DFT results

## monoclinic RhCu₂Al₆ [P2/m]
DFT (r2SCAN) results
density of states within about 0.2 eV of the Fermi level: 0.300 states/eV per atom

## half-Heusler MnPtSn, at 12 GPa
DFT (r2SCAN) results
density of states within about 0.2 eV of the Fermi level: 0.505 states/eV per atom
mean Fermi velocity: 6.696 10⁵ m/s
spin polarisation near the Fermi level: -21.25 %
largest spin moment on one atom: 3.888 μB
expt.: MnPtSn (cubic half-Heusler, F-43m) at ambient pressure: ordered moment = 3.52 μB (for Mn, 2 K, powder neutron diffraction)

## monoclinic NiSbTe₄ [P2/m], +0.8% biaxial strain in the (010) plane
DFT-PBEsol results
density of states within about 0.2 eV of the Fermi level: 0.595 states/eV per atom

## W2Mo [P-3m1]
rSCAN results
density of states within about 0.2 eV of the Fermi level: 0.448 states/eV per atom
mean Fermi velocity: 8.393 10⁵ m/s